{"formula": "trigonal Sn₃SeTe₂", "sg": "P3̄m1", "case": "neutral native Te interstitial (Teᵢ), 24-atom cell, from the pure elements", "xc": "DFT-r2SCAN", "remark": "doubtful: it includes the strain energy of another functional's geometry", "formation energy E_f [eV]": 3.3}
{"formula": "MgCdIn4O8", "sg": "F-43m", "xc": "revPBE+D3(BJ)", "electron band mass [m_0]": 0.21}
{"formula": "trigonal tellurium", "sg": "P3₁21", "case": "(0001) slab, 17.9 Å film", "xc": "DFT-HSE06", "electron work function [eV]": 5.4, "experimental value": "Te (P3121): work function 4.95 eV"}
{"formula": "monoclinic Ge₃SiO₈", "sg": "P2/m", "case": "neutral Si vacancy (VSi), 48-atom cell, from the pure elements", "xc": "PET-OMat-S+D3(BJ) (machine-learned potential)", "formation energy E_f [eV]": 14.1}
{"formula": "orthorhombic ScNbSi", "sg": "Fmmm", "case": "Al atom occupying a Si lattice site (AlSi), 25% Al", "xc": "DFT-r2SCAN", "D(E) averaged from about 0.4 eV below to about 0.4 eV above EF [states/eV per atom]": 0.664}
{"formula": "rhombohedral TiHf₃C₃N", "sg": "R3m", "case": "neutral Hf vacancy (VHf) (site 1 of 3), 32-atom cell", "xc": "DFT-r2SCAN", "D(E) averaged from about 0.4 eV below to about 0.4 eV above EF [states/eV per atom]": 0.219}
{"formula": "TiSi2O6", "sg": "C2/c", "case": "(001) surface, 5.0 Å film", "xc": "DFT-PBE", "E_vac − E_CBM [eV]": 6.7}
{"formula": "trigonal NbSi₃C₄", "sg": "P3m1", "xc": "MACE-MPA-0 (machine-learned potential)", "elastic modulus C44 [GPa]": 71.80}
{"formula": "rhombohedral BiSbSTe₂", "sg": "R3m", "case": "two-dimensional (2D) nanosheet, 3 layers", "xc": "r²SCAN+D3(BJ)", "remark": "doubtful", "E_vac − E_CBM [eV]": 4.3}
{"formula": "NaCl (sodium chloride)", "case": "(1 1 0) slab, 9.9 Å film", "xc": "HSEsol", "E_vac − E_CBM [eV]": 1.6, "experimental value": "NaCl (Fm-3m): electron affinity 0.8 eV (published photoelectric threshold minus luminescence-excitation gap)"}
{"formula": "cubic Na₃AgO", "sg": "Pm3̄m", "xc": "DFT-PBE", "electron band mass [m_0]": 0.19}
{"formula": "monoclinic YNbO₄ (yttrium niobate)", "sg": "P2/c", "case": "(0 0 1) slab, 5.3 Å film", "xc": "AM05", "E_vac − E_CBM [eV]": 2.9}